First-principles data

Crystal & Symmetry & Functional & V/N [A^3/atom] & lab value \\
\hline
Hf$_3$Ir$_5$B$_2$ & P4/mbm & DFT (PBE) & 15 & volume 14.25 Å³/atom (diffraction) \\